First-principles data

As8 Be1 Cd2 Zn1 [C222, #21] by r2SCAN+rVV10 => volume 22 Å³ per atom
Hf2ZrO6 [I41/amd] by r2SCAN0 => net magnetic moment 0.0 μB per atom
Ga1 Ir1 Zn1 [Fdd2, #43] by r²SCAN => net magnetic moment 0.0 μB per atom
Hf7 S1 Te2 [R-3m, #166] by anisotropic Eliashberg theory in r2SCAN => superconducting temperature by anisotropic Eliashberg theory in r2SCAN 5.0 K
Ni2MnS3 [Imm2] by Meep, on r2SCAN => wire-grid extinction ratio at 193 nm 30.2 dB, wire-grid transmittance at 193 nm 30 %
TlSbTeSe [R3m], temperature: 300 by Boltzmann equation in PET-MAD, on a structure that the potential relaxed and DFT didn't => mean width of the phonons, as a share of their frequency, at 300 K by the Boltzmann equation in a learned potential 12.80 %
SrO2 [Pa-3] by r²SCAN => volume 16 Å³ per atom [measured: SrO2 (I4/mmm): volume = 13.76 Å³/atom (diffraction)]
Ac1 B4 [P4/mbm, #127] by phonons alone in r2SCAN, at 300 K => mean free path of electrons at 300 K in r2SCAN 19.9 nm
Cs7 Ga4 Hf1 Lu3 O16 [P-4, #81] by r2SCANh => calculated band gap 4.8 eV
ZnSc2O4 spinel by r²SCAN => shear modulus 80 GPa, Young's modulus 207 GPa
BiInSnGeTe6 [P-3] by r2SCAN+rVV10 => bulk modulus 25 GPa
S1 Sc1 Se1 [P-1, #2] by r²SCAN => lattice thermal conductivity along a at 300 K by the Boltzmann equation in r2SCAN 3.01 W/(m K), lattice thermal conductivity along b at 300 K by the Boltzmann equation in r2SCAN 2.95 W/(m K), lattice thermal conductivity along c at 300 K by the Boltzmann equation in r2SCAN 2.49 W/(m K), free path beyond which half of the heat is carried at 300 K by the Boltzmann equation in r2SCAN 12.5 nm, mean lattice thermal conductivity with one isotope of each element at 300 K by the Boltzmann equation in r2SCAN 2.75 W/(m K), share of the heat-carrying phonons' scattering that is by four-phonon collisions at 300 K by the Boltzmann equation in r2SCAN 7.6 %
LuHfB4 [P6/mmm], (11-24) surface by r²SCAN => surface energy 2.9 J/m²
Ba9 Mn7 O20 [C2/c, #15] by r²SCAN => shear modulus 49 GPa, Young's modulus 126 GPa
Ti3O5 (trititanium pentoxide) [C2/m, #12] by r2SCAN+U => largest atomic moment 0.53 μB, magnetisation 0.00 T
WMo2Tc3Al [P4/mmm], (111) surface by r²SCAN => surface energy 3.0 J/m²